{"formula": "Se36S17I", "sg": "#5", "xc": "LC-ωPBE", "largest spin moment on one atom [μB]": 0.299}
{"formula": "yttrium vanadium oxide Y2V2O7", "sg": "#12", "case": "(110) slab, slab thickness = 16.0 Å", "xc": "optPBE-vdW", "largest spin moment on one atom [μB]": 1.410}
{"formula": "TiLiSi2O6 clinopyroxene", "sg": "#15", "case": "(001) slab, slab thickness = 5.0 Å", "xc": "r²SCAN", "largest spin moment on one atom [μB]": 0.136}
{"formula": "ordered FeIn0.5Ga1.5Se4", "sg": "#5", "xc": "r²SCAN", "largest spin moment on one atom [μB]": 3.359}
{"formula": "cesium ruthenium oxide Cs4RuO4", "sg": "#87", "case": "(100) slab, slab thickness = 12.8 Å", "xc": "r²SCAN", "remark": "not the ground state", "largest spin moment on one atom [μB]": 1.151}
{"formula": "AgCuCr2SbS6", "sg": "#5", "xc": "HLE17", "largest spin moment on one atom [μB]": 3.276}
{"formula": "CoBa2B2O6", "sg": "#12", "case": "(010) slab, slab thickness = 7.9 Å", "xc": "r²SCAN", "remark": "not the ground state", "largest spin moment on one atom [μB]": 2.632}
{"formula": "InGaSTe", "case": "Co substituting for Ga in a sheet, 1 in 9", "xc": "HSE", "largest spin moment on one atom [μB]": 2.533}
{"formula": "copper cobalt nickel oxide CuCoNiO4", "sg": "#74", "case": "nitrogen replacing oxygen (next to 1 Co, 1 Cu and 2 Ni), substitution level 1/16", "xc": "r2SCAN+rVV10", "remark": "doubtful: the cells may be in different spin or electronic states, so their differences needn't come from the stated change", "largest spin moment on one atom [μB]": 0.725}
{"formula": "FeAsO4 (ferric arsenate)", "sg": "#31", "xc": "vdW-DF2", "remark": "not the ground state", "largest spin moment on one atom [μB]": 3.970, "measured": "FeAsO4 (P21/c): ordered moment 4.01 μB (for Fe, 4.2 K, time-of-flight neutron powder diffraction)"}
{"formula": "scheelite-type europium(II) molybdate", "case": "(001) slab, slab thickness = 5.8 Å", "xc": "GGA-PBEsol", "largest spin moment on one atom [μB]": 6.588}
{"formula": "VSe5", "case": "sheet", "xc": "HSE", "largest spin moment on one atom [μB]": 1.411}
{"formula": "calcium titanium oxide Ca6TiO8", "sg": "#225", "case": "nitrogen replacing oxygen (5-fold site), 12.5% N doping", "xc": "LAK", "remark": "doubtful: the cells may be in different spin or electronic states, so their differences needn't come from the stated change", "largest spin moment on one atom [μB]": 0.527}
{"formula": "calcium chromium tantalum oxide Ca2CrTaO6", "sg": "#12", "case": "titanium replacing chromium, substitution level 1/4", "xc": "DD-r2SCANH", "remark": "not the ground state", "largest spin moment on one atom [μB]": 2.578}
{"formula": "tantalum vanadium oxide TaVO5", "sg": "#62", "case": "carbon replacing oxygen (site 3 of 4), substitution level 1/20", "xc": "HSE", "remark": "doubtful: differences from other cells or methods may come from unequal k-meshes, smearings or other settings", "largest spin moment on one atom [μB]": 0.896}
{"formula": "gold cobalt sulfide AuCoS2", "sg": "#166", "case": "(10-10) slab, slab thickness = 3.8 Å", "xc": "r²SCAN", "largest spin moment on one atom [μB]": 2.131}